Computed values

PBE gives Co2EuP2 (I4/mmm, tetragonal) a computed band gap of 0.0 eV. As measured, it has a band gap of 0 eV (a metal, no gap).
r2SCAN gives EuB2O3F2 (Pmn2_1, orthorhombic) a computed band gap of 2.8 eV.